Formula & Space group & Case & Functional & Remark & Computed smallest direct gap [eV] & observed \\
\hline
Al$_3$GaIn$_2$N$_6$ & Cm, No. 8 & ε$_{biax}$ = -1.2% in the (001) plane & PBE0@PBE & - & 3.354 & - \\
NbScO$_4$ & Cmmm, No. 65 & +1.5% [100] uniaxial strain & PBE+rVV10L & - & 2.095 & unstrained NbScO4 (monoclinic wolframite-type, P2/c): band gap 4.8 eV (powder, UV-vis diffuse reflectance) \\
ordered Ga$_{0.75}$Al$_{0.25}$N & P$\bar{4}$3m, No. 215 & +1% uniaxial deformation along [111], cell otherwise fixed & HSE06@PBE & - & 3.294 & Ga0.75Al0.25N (alloy, P63mc): band gap 3.95 eV (film, 106 nm, 300 K, spectroscopic ellipsometry) \\
w-BAs & - & ε$_{biax}$ = +1% in the (0001) plane & TASK & - & 2.300 & unstrained BAs (F-43m): smallest direct gap 4.12 eV (298 K, ellipsometry) \\
ScInNP & P3m1, No. 156 & in the InScNAs lattice & DFT-r2SCAN & - & 1.331 & - \\
Al$_3$Ga$_2$ScN$_6$ & Cm, No. 8 & - & HSE06+D3(BJ)-ATM & - & 4.382 & - \\
MgI$_2$ & - & two-dimensional (2D) nanosheet & DFT-HSE06 & - & 5.128 & - \\
GeSi3 & P21/m & - & DFT-HSE06 & - & 0.820 & - \\
SnGe$_3$Si$_2$N$_8$ & Pm, No. 6 & ε$_{biax}$ = +1.5% in the (001) plane & DFT (LDA) & - & 2.436 & - \\
NbNaO$_3$ & R3m, No. 160 & ε$_{biax}$ = +1.5% in the (0001) plane, all other strains zero & PBE+D3(BJ)-ATM+SOC & - & 3.468 & unstrained NbNaO3 (Pbcm): smallest direct gap 4.45 eV (295 K, spectroscopic ellipsometry) \\
Pb2HfZrO6 & P4/mmm & - & PBE0@PBE & - & 4.197 & - \\
GaAl2P3 & I-4m2 & +2% biaxial strain in the (100) plane, other dimensions held & PBE0@PBE & - & 3.194 & - \\
SnBaS$_2$ & P2$_1$/c, No. 14 & ε$_{biax}$ = +3% in the (010) plane & HSE06@PBE & - & 2.488 & unstrained SnBaS2 (monoclinic, P21/c): band gap 2.4 eV \\
w-AlN & - & -1.5% [11$\bar{2}$0] uniaxial strain & HSE06@PBE & - & 5.504 & unstrained AlN (hexagonal, P63mc): band gap 5.9 eV (293 K) \\
ordered Mg$_{0.5}$Zn$_{0.5}$Se & P3m1, No. 156 & ε$_{biax}$ = +1.6% in the (0001) plane & GW (G0W0@PBE) & - & 2.747 & - \\
Ge$_2$Sc$_2$S$_5$ & P$\bar{3}$m1, No. 164 & in the Ge$_2$Ga$_2$S$_5$ lattice & DFT-HSE06 & - & 1.284 & - \\
TiZrPb$_2$O$_6$ & P4/mmm, No. 123 & - & DFT-HSE06 & - & 2.883 & - \\
Te$_3$O$_4$ & Pmmm, No. 47 & external pressure of 6 GPa & PBEsol+D3(BJ) & - & 0.587 & - \\
Zr$_5$CaBa$_4$O$_{15}$ & Cmmm, No. 65 & -1% [001] uniaxial strain & DFT-PBE & - & 3.335 & - \\
V$_2$SnMgO$_8$ & Amm2, No. 38 & - & DFT (LDA) & - & 0.748 & - \\
zinc-blende AlP & F-43m & +0.8% biaxial strain in the (001) plane & DFT (LDA) & - & 2.746 & unstrained AlP (F-43m): smallest direct gap 3.55 eV (300 K) \\
Mg$_2$GeO$_4$ & P$\bar{3}$m1, No. 164 & - & HSE06@PBE & - & 5.411 & Mg2GeO4 (spinel, Fd-3m): optical gap 5.1 eV (film, spectroscopic ellipsometry) \\
Li$_2$O & Fm$\bar{3}$m, No. 225 & ε$_{biax}$ = +1.6% in the (111) plane & HSE06@PBE & - & 6.867 & - \\
Ca$_2$K$_2$AsSb & P4mm, No. 99 & - & DFT-PBE & - & 1.446 & - \\
AlB$_2$P$_3$ & Amm2, No. 38 & - & HSEsol & - & 1.468 & - \\
α-CsCl & Pm-3m & -0.5% biaxial strain in the (111) plane & DFT-PBEsol & - & 5.219 & unstrained CsCl (Pm-3m): band gap 8.3 eV \\
ordered Ga$_{0.625}$Al$_{0.375}$Se & P3m1, No. 156 & ε$_{biax}$ = +3% in the (0001) plane, all other strains zero & HSE06@PBE & - & 1.341 & - \\
GeF$_2$ & P4$_1$2$_1$2, No. 92 & - & HSE06@PBE & - & 5.521 & - \\
In₂GaAlN₄ & P3m1 & +1.6% (0001) biaxial strain & GLLB-SC & - & 1.354 & - \\
Al$_3$P$_2$Sb & P3m1, No. 156 & in the Ga$_3$P$_2$Sb lattice & rSCAN & - & 1.061 & - \\
SnGeSSe & R3m & - & GW (G0W0@PBE) & doubtful: the gap is so narrow that the bands may be crossed or inverted & 0.102 & - \\
Sn$_3$Sr$_2$BaO$_9$ & P4/mmm, No. 123 & - & optB88-vdW & - & 1.004 & - \\